Calculated properties

HSE06 run on PdSr₂Ba₆(111) surface [Fm3̄m, cubic], film thickness 14.4 Å finished: computed band gap E_g = 0.00 eV
r2SCAN run on Zn₄BeS₅ [R3m, rhombohedral], Ga on the Zn site (site 1 of 4), 1/12 substitution finished: length of lattice vector a = 3.745 Å, lattice constant c = 46.52 Å, mean dopant–neighbour distance over the 4 closest atoms = 2.453 Å, ΔV_atom/V_atom = 1.475 %
PBEsol run on KTcO3 [P21/m], (001) surface, 13.0 Å film finished: specific surface energy = 0.13 J/m2
r2SCAN run on orthorhombic MnBiO₃(001) surface, film thickness 5.4 Å finished: mean nearest-neighbour (NN) spacing = 1.956 Å, slab thickness between the outermost nuclei = 4.070 Å, shortest interatomic contact = 1.823 Å
rev-vdW-DF2 run on Ba5Bi2O2 [P4/mmm], Se substituting for Bi (12-fold site), 1 in 8 (remark: doubtful: the moment doesn't fit the electron count, so bands are partly filled on this k-mesh) finished: net μ_spin per cell = 0.750 μB, maximum spin magnetic moment on a single atom = 0.015 μB
HSE06 run on Be₂LiNaAs₂ [P3̄m1, trigonal] finished: length of lattice vector a = 3.783 Å, lattice constant c = 8.224 Å, volumetric mass density = 3.222 g/cm3, mean nearest-neighbour (NN) spacing = 2.450 Å, shortest interatomic contact = 2.186 Å
PBEsol run on Hf2TiSiC4 [P3m1] finished: computed band gap E_g = 0.74 eV
PBEsol run on Ga₂S₃ [I4₁md, tetragonal] finished: mean atomic volume = 24.3 Å³ per atom; vs expt.: Ga2S3 (Cc): volume = 21.34 Å³/atom (294 K, diffraction)